Computed values

With r2SCAN, we obtain for VWGe (P4/nmm) a density of states within about 0.2 eV of the Fermi level of 0.819 states/eV per atom.

With r2SCAN, we obtain for V2CrMo (P4/mmm) (on the lattice of V2CrMn) a bulk modulus of 354 GPa.

Calculations on tetragonal Pt9Zr2Mg (No. 123) with PBEsol yield a formation energy of -0.93 eV per atom.

Calculations on trigonal ordered MgS0.5Se0.25Te0.25 (No. 156) ((0001) plane strained biaxially by +2%) with PBEsol yield a lowest optical phonon at the zone centre (negative if imaginary) of 37.75 cm⁻¹, a mean electronic relative permittivity of 4.795 and a long-wavelength refractive index (mean over directions) of 2.190.

With PBEsol, we obtain for orthorhombic CdSr2AsSb (No. 36) a hole mass (harmonic mean over directions) of 0.248 m_e.

With r2SCAN, we obtain for rhombohedral Hf2Zr2C3N (No. 166) a volume of 12.6 Å³ per atom.

With vdW-DF-cx, we obtain for rhombohedral Pd2LaMg (No. 166) a density of states within about 0.2 eV of the Fermi level of 0.465 states/eV per atom and a mean Fermi velocity of 5.171 10⁵ m/s.

With r2SCAN, we obtain for monoclinic ordered Mg0.5Zn0.5PbP2O8 (No. 12) a volume of 11.9 Å³ per atom.

Calculations on laitakarite (Bi4Se3) with GFN1-xTB (tight binding) yield a volume of 27.5 Å³ per atom. When it is measured, the volume is 30.08 Å³/atom (diffraction).

Calculations on BeRuSi (I4mm) with PBEsol yield a volume of 11.1 Å³ per atom.

With HSE06+D3(BJ), we obtain for orthorhombic HIrS2 (No. 31) (remark: doubtful) a reflectance at 589 nm of 35.12 %, a refractive index at 589 nm of 3.857 and an extinction coefficient at 589 nm of 0.439.

Calculations on hexagonal Co3ZrB2 (No. 191) with r2SCAN yield a volume of 10.1 Å³ per atom. In the lab, Co3ZrB2 (P6/mmm) shows a volume of 10.39 Å³/atom (diffraction).

Calculations on trigonal Ti2Si2MoC5 (No. 156) with PBEsol+DMFT yield a largest lasting moment of a d shell in the paramagnet of 0.269 μB, a largest instantaneous moment of a d shell of 1.767 μB and a mass enhancement of the quasiparticles of 1.162.

Calculations on Sr5Pd (P4/mmm) with HSE06 yield a computed band gap of 0.00 eV.

Calculations on tetragonal Mo5Mn4Ta (No. 123) with PBEsol yield a magnetic moment of 0.39 μB per atom.

Calculations on tetragonal Cu3Ni3Ir (No. 107) with N12 yield a magnetic moment of 0.19 μB per atom.

With HSE06+D3, we obtain for C10H10Br6IN2P (C2/m) a lattice constant a of 13.89 Å, a lattice constant b of 7.204 Å, a lattice constant c of 10.04 Å, a density of 2.647 g/cm³, a mean distance to the nearest neighbour of 1.432 Å and a β of the conventional cell of 96.81 °.

Calculations on Ta3NbCo8Ga4 (Pm-3m) (spins ferromagnetic) with r2SCAN yield a magnetic moment of 0.50 μB per atom.

With r2SCAN, we obtain for Al2B3P4As (R3m) (-1% biaxial strain in the (0001) plane) a computed band gap of 0.53 eV.

Calculations on tetragonal Bi4Pt4Ti3 (No. 121) (+2% (100) biaxial strain, out-of-plane dimension fixed) with PBEsol yield an energy relative to the unstrained cell of 12.90 meV/atom and a mean in-plane stress, positive in tension of 4.524 GPa.

Calculations on InAl4N2P3 (I-4m2) (on the lattice of GaAl4N2P3) with PBEsol yield a reflectance at 589 nm of 28.37 %, a refractive index at 589 nm of 3.245, an extinction coefficient at 589 nm of 0.318, a refractive index at 193 nm of 2.089 and an extinction coefficient at 193 nm of 2.477.

With r2SCAN+D3(BJ), we obtain for monoclinic C6H6BrN (No. 11) a lattice constant a of 6.091 Å, a lattice constant b of 6.457 Å, a lattice constant c of 7.823 Å, a density of 1.859 g/cm³, a mean distance to the nearest neighbour of 1.200 Å and a β of the conventional cell of 93.01 °. When it is measured, a = 6.189, b = 6.614, c = 7.835 Å (single crystal, 120 K, single-crystal X-ray diffraction, on the paper's own axes).

With rVV10, we obtain for triclinic C11H24Cl6Ga2Te2 (No. 2) (pressurized to 1 GPa) a volume of 11.9 Å³ per atom.

Calculations on rhombohedral Nb2SiSe2 (No. 166) with vdW-DF2 (remark: doubtful: it includes the strain energy of another functional's geometry) yield a formation energy of -0.47 eV per atom.

Calculations on trigonal In3Cu4Ni4Pd (No. 156) (pressurized to 3 GPa) with LDA yield a density of states within about 0.4 eV of the Fermi level of 0.521 states/eV per atom.

Calculations on tetragonal CdLiBN2 (No. 119) with PBEsol yield an electron effective mass of 0.47 electron masses.

With r2SCAN, we obtain for cubic Al2In6O (No. 225) a formation energy of -0.03 eV per atom.

With r2SCAN, we obtain for tetragonal SnNb7 (No. 139) a lowest optical phonon at the zone centre (negative if imaginary) of 83.78 cm⁻¹.

Calculations on orthorhombic InAlGa4N6 (No. 65) with HSE06 (remark: without LO-TO splitting) yield a highest zone-center phonon of 707 cm⁻¹.

With r2SCAN+SOC, we obtain for HgRhSi2 (P4/nmm) a volume of 16.3 Å³ per atom.

With PBEsol, we obtain for rhombohedral BiFe2LaO6 (No. 148) (remark: not the ground state) a formation energy of -1.69 eV per atom.

Calculations on tetragonal ordered Sn0.2Ge0.8Se0.6Te0.4 (No. 107) ((110) plane strained biaxially by +1%) with PBEsol yield an energy relative to the unstrained cell of 1.845 meV/atom and a mean in-plane stress, positive in tension of 1.248 GPa.